MEAM (force field) run on Ag2Cu5 in I4/mmm (remark: doubtful: it relaxed to a cell whose proportions differ from the given one's by over 8%) finished: mean atomic volume = 13 Å3/atom
SevenNet-0 (machine-learned potential) run on intermetallic FeCoSn2 in P4/mmm, no. 123 finished: mean atomic volume = 15 Å3/atom
PBEsol run on intermetallic Hf4NiSn in P4/mcc, no. 124 finished: mean atomic volume = 20 Å3/atom
PET-MAD-S 1.6 (machine-learned potential) run on lithium calcium magnesium bromide Li2CaMgBr6 in R3, no. 146 finished: mean atomic volume = 26 Å3/atom
r2SCAN run on InPd2RhSn2Y3 in Amm2, no. 38 finished: mean atomic volume = 21 Å3/atom
PBEsol run on CrB-type NbB in Cmcm finished: mean atomic volume = 11 Å3/atom; vs measured: volume 11.39 Å³/atom (diffraction)
PET-OMAD-S+D3(BJ) (machine-learned potential) run on CsLiPbSe2 in C2/m finished: mean atomic volume = 31 Å3/atom
WC run on MgHgSe2 in Pmn21 finished: mean atomic volume = 27 Å3/atom
r2SCAN run on Pb7Ga2 in P-31m finished: mean atomic volume = 29 Å3/atom
r2SCAN run on AgAuCd4Ga2O8 in C2 finished: mean atomic volume = 15 Å3/atom
MACE-MPA-0 (machine-learned potential) run on AlAs3Ga3Sb in Cm, no. 8 finished: mean atomic volume = 25 Å3/atom
SOGGA run on beta-AlPt finished: mean atomic volume = 14 Å3/atom
r2SCAN run on CdHg4S3SeTe in C222, no. 21 finished: mean atomic volume = 28 Å3/atom
HSE06 run on spinel Al2CdO4 in Fd-3m, no. 227 finished: mean atomic volume = 11 Å3/atom
r2SCAN run on intermetallic Ca3YPd4 in P4/mmm, no. 123 finished: mean atomic volume = 22 Å3/atom
PBEsol run on intermetallic TiRh2Al in I4/mmm, no. 139 finished: mean atomic volume = 14 Å3/atom